Simulation summary

DFT (PBE) predicts that the point defect Bi_Ge (9-fold site) in tetragonal Nb₅Ge₃ (16.7% Bi substitution) has a unit-cell parameter a of 6.812 angstrom, a c of 12.19 angstrom, an average bond length at the dopant site (9 nearest neighbors) of 2.832 angstrom and a ΔV_atom/V_atom of 4.417 %.
PET-OMAD-S (machine-learned potential) gives Ta2NbC3 (I4/mmm) a C44 of 111.0 GPa, a Poisson's ratio (Voigt–Reuss–Hill average) of 0.282, a longitudinal sound speed in the polycrystalline material of 6.364 km/s, a transverse wave speed c_T in a polycrystalline solid of 3.507 km/s and a Θ_D (elastic) of 523.6 K.
DFT (PBE) gives Pt(1 1 0) (t_film = 12.6 Å) an average nearest-neighbor distance ⟨d_NN⟩ of 2.726 angstrom, a z_max − z_min of the slab's atomic positions of 10.95 angstrom and a smallest interatomic separation of 2.698 angstrom.
optB86b-vdW gives Sn₂PbS₃(101̄0) (P3̄m1) (t_film = 14.5 Å) a CBM depth below vacuum of 4.23 eV.
SevenNet-0+D3(BJ) (machine-learned potential) gives the point defect P_O (next to 1 Ga and 3 In) in InGaZnO₄ (R3m) (1 of 16 replaced) an energy of substitution of 5.50 eV.
DFT (PBEsol) gives Ni substituting for Fe in CoFe (R-3m) (1 in 16) an electronic density of states near the Fermi level (within about 0.4 eV) of 1.154 states/eV per atom, a DOS spin polarization near E_F of -39.79 %, a net magnetic moment of the simulation cell (spin only) of 63.93 μB and a highest spin moment of any atom of 2.459 μB.
DFT (PBEsol) predicts that the neutral point defect Va_Te (next to 3 Sc) in ScSbSeTe₂ (R3m) (biaxially strained by -1% in the (0001) plane (ordered-cell indices), supercell of 35 atoms) has a mean outward displacement of first-shell atoms from the defect site of 0.268 angstrom and a largest host-atom relaxation distance of 0.275 angstrom.
DFT (PBEsol) gives a neutral Mo-on-Si antisite (site 3 of 5) in W2MoGeSi5 (I4mm) (36-atom cell) a mean outward displacement of first-shell atoms from the defect site of 0.030 angstrom and a largest host-atom relaxation distance of 0.046 angstrom.
DFT (PBEsol) gives the neutral point defect Va_Al in MoFe₂Al (I4/mmm) (32 atoms per supercell, pure elements as reference) a formation energy of 3.26 eV.
DFT-LDA gives the point defect Cu_Ni (16-fold site) in ZrNi₅ (F4̄3m) (1 of 20 replaced) (remark: doubtful) an electronic density of states near the Fermi level (within about 0.4 eV) of 0.952 states/eV per atom.
DFT (PBE) predicts that rock salt LaAs (Fm3̄m) has an average volume per atom of 29.7 Å3/atom. As measured, it has a volume of 28.72 Å³/atom (diffraction).
DFT (PBE) gives ordered Sc₀.₅Al₀.₅N (P4̄m2) a calculated VBM–CBM gap of 2.16 eV.
r2SCAN meta-GGA predicts that RhPb₂(1 0 1) (I4/mcm) (t_film = 11.2 Å) has an electronic density of states near the Fermi level (within about 0.2 eV) of 0.618 states/eV per atom.
DFT (PBE) gives HfC (P63/mmc) a unit-cell parameter a of 3.850 angstrom and a c of 4.633 angstrom.
DFT (PBEsol) predicts that a (001) film of Cu₂Sb (slab thickness of about 12 Å) has an electronic density of states near the Fermi level (within about 0.2 eV) of 0.405 states/eV per atom.
DFT (PBE) predicts that BaSrZr2O6 (I-42m) has a unit-cell parameter a of 5.896 angstrom and a c of 8.460 angstrom.
DFT (PBEsol) predicts that the point defect Al_Sn (site 2 of 2) in ordered Mg₀.₅Cd₀.₅SnO₃ (R3) (25% Al substitution) has a net magnetic moment of the simulation cell (spin only) of 1.001 μB and a highest spin moment of any atom of 0.109 μB.
HSEsol gives ordered ZnS₀.₆Se₀.₂Te₀.₂(0 1 0) (Imm2) (t_film = 3.9 Å) a calculated VBM–CBM gap of 2.78 eV.
DFT (PBE) predicts that Zn4Sn2SiGeN8 (P1) has a directionally averaged hole effective mass (harmonic mean) of 0.425 mₑ and a formation energy referenced to the Pc phases of Zn₂SnGeN₄ and Zn₂SnSiN₄ of 2.484 meV per atom.
r2SCAN meta-GGA predicts that WMo₂AlN₄(0 1 0) (Cm) (t_film = 7.7 Å) has an electronic density of states near the Fermi level (within about 0.2 eV) of 0.350 states/eV per atom.
r2SCAN meta-GGA gives the (111) surface of Zr3Al (Pm-3m) (5.1 Å film) an electronic density of states near the Fermi level (within about 0.2 eV) of 1.939 states/eV per atom.
PBE+D3(BJ) gives a sheet of CdCl₂ (R3̄m) (3-layer-thick film) an average nearest-neighbor distance ⟨d_NN⟩ of 2.656 angstrom, a vertical distance between the top and bottom atoms of 14.67 angstrom and an average interlayer spacing of 5.879 angstrom.
DFT (PBE) predicts that the point defect Cl_S in Mg₃SSe₂ (P3m1) (1 of 4 replaced) has a unit-cell parameter a of 4.208 angstrom, a c of 10.26 angstrom, an average bond length at the dopant site (4 nearest neighbors) of 2.696 angstrom and a ΔV_atom/V_atom of 2.604 %.
DFT (PBE) gives Mo (Im-3m) an average volume per atom of 15.8 Å3/atom. When Mo (Im-3m) is measured, the volume is 15.58 Å³/atom (diffraction).